1. Se2Zr (P21/c): LDA (remark: doubtful: it includes the strain energy of another functional's geometry) formation energy from the elements -1.3 eV per atom
2. WCu5 (P6322): PBE formation energy from the elements 0.3 eV per atom
3. Al2Zn (Immm), Ga at the Al position, 1/18 substitution: PBEsol electronic density of states near the Fermi level (within about 0.4 eV) 0.346 states/eV per atom
4. ordered In0.5Al0.5O (P63/mmc), Pb at the In position, 1/8 substitution: PBE (remark: doubtful: it includes the strain energy of another functional's geometry) substitution energy E_sub 1.1 eV
5. Al2FeIr (Fm-3m): WC largest atomic spin magnetic moment 0.000 Bohr magnetons
6. Au3CuIn2Ni6 (Pmm2): PET-OMat-S (machine-learned potential) V/N 16 Å³ per atom
7. ordered In0.5Ga0.5P (P3m1): PET-MAD-S 1.6 (machine-learned potential) V/N 23 Å³ per atom
8. (001)-oriented PdF2-type F2Mg surface, film thickness 10.0 Å: PBE0@PBE E_vac − E_CBM 2.0 eV
9. Co2HfSi2 (I4/mmm): PET-MAD-S 1.6 (machine-learned potential) V/N 13 Å³ per atom
10. ordered Al1.5Ga0.5O3 (Cm), neutral O-site vacancy (site 2 of 6), 40-atom supercell, referenced to the pure elements: r²SCAN+D3(BJ)-ATM E_f 6.9 eV
11. (010)-oriented ordered NbAs0.5P0.5 surface (Imm2), film thickness 3.4 Å: RPBE (remark: doubtful: it includes the strain energy of another functional's geometry) surface energy 1.6 J/m2
12. thortveitite-type As2Mg2O7 (C2/m): PBE V/N 12 Å³ per atom; vs expt.: volume 11.77 Å³/atom (diffraction)
13. Cd2HgSTe2 (P3m1), Bi at the Te position (next to 1 Cd and 3 Hg), 1/8 substitution: LDA (remark: doubtful: it includes the strain energy of another functional's geometry) substitution energy E_sub 1.2 eV
14. F3Y (Pnma), Ti at the Y position, doped with 25% titanium: BLYP total magnetic moment per cell 1 Bohr magnetons, largest atomic spin magnetic moment 0.914 Bohr magnetons
15. (010)-oriented ordered Hf0.5Ti0.5Si2 surface (Amm2), film thickness 5.4 Å: PBE mean nearest-neighbour distance 2.519 Å, slab thickness between the outermost nuclei 3.890 Å, minimum atomic pair distance r_min 2.370 Å
16. graphite (C) (P63/mmc), atomically thin sheet, 3 ML: r²SCAN+rVV10 mean nearest-neighbour distance 1.418 Å, thickness t measured between outermost atomic centres 6.714 Å, average interlayer spacing 3.357 Å